DFT results

GaIn2P3 [I-4m2], -3% biaxial strain in the (001) plane by PBEsol -> softest optical mode frequency at q = 0 (negative if unstable) 57.40 1/cm
Mo2WNbS8 [Cm], at 1.5 GPa by r2SCAN (remark: doubtful) -> mean density of states in a window of roughly ±0.4 eV centred on EF 0.227 states/eV per atom
Ti4CaSrSn2O12 [I4/mmm] by LDA (remark: doubtful) -> average electron effective mass 0.58 m_e
NaCl-type NaBr by GW (G0W0@PBE) -> theoretical bandgap energy 6.55 eV [measured: band gap = 7.5 eV (NaCl structure)]
Pb2Mg2SeTe3 [Fmm2], on the lattice of Mg2Cd2SeTe3 by r2SCAN -> mean nearest-neighbour (NN) spacing 2.653 Å, ⟨dNN⟩ (Pb site, 4-fold coordination) 2.963 Å
FePd3 [R-3m], on the lattice of Ni3Fe by PBEsol -> mean density of states in a window of roughly ±0.2 eV centred on EF 0.947 states/eV per atom, ⟨vF⟩ 4.321 10⁵ m/s, spin polarisation of the electronic states near the Fermi level 13.14 %, largest local spin magnetic moment μ_spin 2.403 Bohr magnetons [measured: unstrained FePd3 (ordered, Pm-3m): ordered moment = 3.1 μB (for Fe)]
marcasite-type RuAs2 [Pnnm], +1% uniaxial strain along [010] by SevenNet-0 (machine-learned potential) -> softest optical mode frequency at q = 0 (negative if unstable) 65.09 1/cm
hydrophilite (CaCl2) by LDA -> average volume per atom 25.7 Å3/atom [measured: volume = 28.09 Å³/atom (diffraction)]
Si2GeSn [P3m1], +1.5% uniaxial strain along [0001] by LDA -> mean density of states in a window of roughly ±0.2 eV centred on EF 0.111 states/eV per atom, strain energy 2.272 meV atom⁻¹, uniaxial tensile stress (negative in compression) 2.079 GPa
TmTb2Ni3Ga8 [Immm] by PBE -> average volume per atom 17.2 Å3/atom
NiRhCo2P2 [P-62m], +2% uniaxial strain along [0001] by PBE -> theoretical bandgap energy 0.00 eV
BiMnNa [P4/nmm], -1.5% biaxial strain in the (110) plane by PET-OMat-S (machine-learned potential) -> strain energy 1.143 meV atom⁻¹, half-trace of the in-plane stress tensor (compression negative) -0.468 GPa
BiIn2Br [Imm2] by PBEsol -> longest Br bond length in the first coordination shell 3.011 Å
SnZr3Ba4O12 [P4/mmm] by r2SCAN (remark: without LO-TO splitting) -> highest phonon wavenumber at q = 0 (without LO–TO splitting) 721 1/cm
Ga2Na2Se3Te [P3m1] by PBE+D3 (remark: doubtful: it includes the strain energy of another functional's geometry) -> heat of formation -0.64 eV per atom
MoTaO4 [Cmmm] by revPBE (remark: doubtful: the cell isn't fully relaxed) -> mean density of states in a window of roughly ±0.2 eV centred on EF 0.432 states/eV per atom, spin polarisation of the electronic states near the Fermi level 9.12 %, largest local spin magnetic moment μ_spin 1.152 Bohr magnetons